1. face-centered cubic copper: AM05 volume 11 A^3/atom; vs expt.: volume = 11.83 Å³/atom (diffraction)
2. Nb2CoCu in Pm, #6: PBE volume 15 A^3/atom
3. WMoSeTe3 in P3m1, #156, -2.25% biaxial strain in the (0001) plane: rev-vdW-DF2 volume 23 A^3/atom
4. CsVBr3 in P6_3/mmc, #194, +1.5% biaxial strain in the (10-10) plane: PBEsol (remark: not the ground state) volume 31 A^3/atom; vs expt.: unstrained CsVBr3 (P63/mmc): volume = 31.36 Å³/atom (diffraction)